Formula, Space group, System, Functional, Remark, Result, experiment
Ga2TeSe, P-6m2, "I substituting for Te, 25% I", PBE+D4, -, theoretical HOMO-LUMO gap 0.000 eV, -
β-gallium nitride, -, -, DFT (PBE), -, a-axis length 4.549 Å; density 5.907 g/cm3; mean NN distance 1.970 Å; shortest interatomic contact 1.970 Å, "a = 4.502 Å (zincblende, grown from Na-Ga melt), density = 6.095 g/cm³ (zincblende)"
HfNb3Al2C2, P3m1, "Sc substituting for Nb (site 2 of 3), 1 in 12", DFT (PBE), -, mean density of states in a window of roughly ±0.4 eV centred on EF 0.340 states/eV per atom, -
ordered GeS0.4Te0.6, No. 8, -, DFT (PBEsol), -, volume per atom 23.3 Å³ per atom, -
CoRu3Si8, Pm-3m, -, DFT (PBEsol), -, volume per atom 14.2 Å³ per atom, -
1T-SnSSe, -, "2D sheet, layer count 4", r²SCAN+D3(BJ), doubtful, valence band maximum below the vacuum level 5.81 eV, -
Sb6SSe4Te4, No. 8, "2D sheet, layer count 2", DFT (LDA), doubtful, electron affinity χ 5.16 eV, -
Nb6AsP5 (010), No. 44, slab thickness = 10.1 Å, DFT (PBE), doubtful: it includes the strain energy of another functional's geometry, E_surf 2.80 J m-2, -
ordered ThAs0.25P0.75, No. 229, "tin dopant on an arsenic site (SnAs), 1 of 4 replaced", AM05, doubtful: it includes the strain energy of another functional's geometry, energy of substitution 2.35 eV, -
Ta2VW3 (010), No. 65, slab thickness = 6.8 Å, DFT (PBE), doubtful: it includes the strain energy of another functional's geometry, E_surf 2.91 J m-2, -
beta-tin nitride (0001), -, slab thickness = 8.7 Å, LAK, -, valence band maximum below the vacuum level 5.92 eV, Sn3N4 (Fd-3m): ionisation energy = 5.9 eV (film)
Pb3CdS4 (11-20), No. 166, slab thickness = 10.2 Å, hybrid DFT (HSE06), -, valence band maximum below the vacuum level 5.02 eV, -